Crystal  Space group  System  Functional  Remark  Result  measured
MgSc2ZrO  #123  -  mBEEF  -  density of states within about 0.2 eV of the Fermi energy 0.633 states/eV per atom  -
Mg4PtZnGe2  P-6m2  -  HSE06  -  density of states within about 0.2 eV of the Fermi energy 0.288 states/eV per atom  -
HfMo2NbN4  Pmm2  -  OFR2  doubtful: the average over energy may be far from the value at the Fermi level itself, and can even change the other way  density of states within about 0.2 eV of the Fermi energy 0.305 states/eV per atom  -
Pt5Li  P4/mmm  -  MS1  -  density of states within about 0.2 eV of the Fermi energy 1.299 states/eV per atom  -
BaSrSb  P4/nmm  -  r2SCAN  -  density of states within about 0.2 eV of the Fermi energy 1.519 states/eV per atom  -
ScZrRuCo  P4mm  -1.2% biaxial strain in the (100) plane  TPSS  -  density of states within about 0.2 eV of the Fermi energy 0.429 states/eV per atom  -
Zn2ScPd3  #123  -  HSE06  -  density of states within about 0.2 eV of the Fermi energy 0.243 states/eV per atom  -
ZrPd2Sn  #194  -  r2SCAN  -  density of states within about 0.2 eV of the Fermi energy 0.603 states/eV per atom  -
Cd5SSe2Te2  R3m  -  LDA  -  density of states within about 0.2 eV of the Fermi energy 0.237 states/eV per atom  -
MgPt2Al  #139  -  HSE06  -  density of states within about 0.2 eV of the Fermi energy 0.181 states/eV per atom; Fermi velocity averaged over the Fermi surface 12.63 10⁵ m/s; G_VRH 73.72 GPa; E_VRH 193.5 GPa; C11 235.2 GPa; C12 148.4 GPa  -
ZrTiPbO2  #63  -  HSE12s  doubtful: the cell isn't fully relaxed  density of states within about 0.2 eV of the Fermi energy 0.189 states/eV per atom; spin polarization near EF 32.47 %; highest spin moment of any atom 0.891 Bohr magnetons  -
Ba2Al  I4/mmm  -  HSE06  -  density of states within about 0.2 eV of the Fermi energy 0.660 states/eV per atom; Fermi velocity averaged over the Fermi surface 4.887 10⁵ m/s; G_VRH 10.28 GPa; E_VRH 24.78 GPa; C11 33.43 GPa; C12 10.68 GPa  -
Ta2Cu3IrAl2  #99  -  HISS  -  density of states within about 0.2 eV of the Fermi energy 0.348 states/eV per atom  -
ZrTiZn  #123  -  optB86b-vdW  -  density of states within about 0.2 eV of the Fermi energy 1.110 states/eV per atom  -
TiNb2Si2  #127  -  r2SCAN-L  -  density of states within about 0.2 eV of the Fermi energy 0.273 states/eV per atom  -
γ′-trinickel aluminide  #221  +0.8% biaxial strain in the (001) plane  HSE06  -  density of states within about 0.2 eV of the Fermi energy 0.221 states/eV per atom; spin polarization near EF 19.78 %; highest spin moment of any atom 0.532 Bohr magnetons; E_strained − E_unstrained 0.881 meV atom⁻¹; ⟨σ∥⟩ (tension positive) 1.633 GPa  unstrained Ni3Al (cubic Cu3Au type (L1_2), Pm-3m): ordered moment = 0.075 μB (for Ni, magnetisation)